gadolinium vanadate in I41/amd, (100) surface plane, 10.8 Å film
functional: PBEsol
max. atomic spin moment ms: 6.872 μB

TiMnCoGe in F-43m, (110) surface, 8.1 Å film
functional: r²SCAN
remark: doubtful
max. atomic spin moment ms: 3.604 μB

VAlO3 in P21/m, (100) surface, 19.6 Å film
functional: HSE06
remark: not the ground state; doubtful: two programs disagree under PBEsol
max. atomic spin moment ms: 1.694 μB

trimanganese silicide in P4/mmm
functional: PBEsol
remark: doubtful: a label or description may not fit the structure that was computed
max. atomic spin moment ms: 1.751 μB
expt.: Mn3Si (Fm-3m): ordered moment 0.19 μB (single crystal, for Mn, single-crystal neutron diffraction)

sodium copper trifluoride in Pnma
functional: PBEsol
remark: doubtful: it relaxed to a cell whose proportions differ from the given one's by over 8%
max. atomic spin moment ms: 0.740 μB

ZnVO3 in P-1, (001) surface, 15.0 Å film
functional: HSE06
max. atomic spin moment ms: 0.802 μB

copper(II) tetracyanoborate in C2/m
functional: HSEsol
max. atomic spin moment ms: 0.797 μB

Mg2MnGaN4 in Pmn21, (110) surface, 8.5 Å film
functional: SCAN
max. atomic spin moment ms: 1.787 μB

FeBi2 in I4/mcm, (101) surface plane, 8.7 Å film
functional: HSE12
remark: doubtful: the result may have an error that comes from the set-up or the analysis
max. atomic spin moment ms: 3.154 μB

InCdTiCl6 in P312, (11-20) surface plane, 9.9 Å film
functional: r²SCAN
max. atomic spin moment ms: 0.866 μB

orthorhombic perovskite samarium scandate
functional: HISS
max. atomic spin moment ms: 4.872 μB

aluminum tetraoxycarbide in Cmc21, Nb_{Al} defect (site 3 of 3), 6.25% Nb
functional: PBEsol
remark: doubtful: differences from other cells or methods may come from unequal k-meshes, smearings or other settings
max. atomic spin moment ms: 0.782 μB

BaFe2F8 in C2
functional: vdW-DF2
max. atomic spin moment ms: 4.035 μB

SrMnF6 in R-3m
functional: AM05
max. atomic spin moment ms: 2.611 μB

Ba3Fe3Si2TaO14 in P321
functional: BEEF-vdW
remark: not the ground state
max. atomic spin moment ms: 3.921 μB

MnFe2Co3Ni6 in P2/m
functional: HSE06
max. atomic spin moment ms: 3.700 μB

3R-silver indium oxide, Zn_{In} defect, 1 in 7
functional: r²SCAN+D3(BJ)-ATM
max. atomic spin moment ms: 0.072 μB

K2NaGaI4 in P2/m, Se_{I} defect (next to 2 Ga, 3 K and 1 Na), 6.25% Se
functional: optB88-vdW
remark: doubtful: the cell's symmetry or starting geometry may have kept it from a lower structure
max. atomic spin moment ms: 0.246 μB

TmS in Fm-3m, (001) surface, 5.5 Å film
functional: PBEsol+SOC
max. atomic spin moment ms: 1.009 μB
largest magnitude of the atomic orbital moment μL: 2.038 μB

GdCuO3 in Pnma, (100) surface plane, 9.4 Å film
functional: PBEsol
max. atomic spin moment ms: 6.868 μB

Mn2Cr3FeO8 in R-3m
functional: vdW-DF-cx
max. atomic spin moment ms: 4.213 μB

ordered CoGa0.2Al0.8 in P4/mmm, (110) surface plane, 4.0 Å film
functional: r²SCAN
max. atomic spin moment ms: 1.574 μB

Na3Sr3Sb2Bi, thin (10-10)-oriented layer, about 14 Å thick (on the ordered crystal's own axes), with Eu for the outermost Sr
functional: PBEsol
max. atomic spin moment ms: 6.918 μB

BeLa3LuS7 in P63, P substituting for S (site 1 of 3), 1 in 14
functional: PBEsol+SOC
max. atomic spin moment ms: 0.263 μB
largest magnitude of the atomic orbital moment μL: 0.006 μB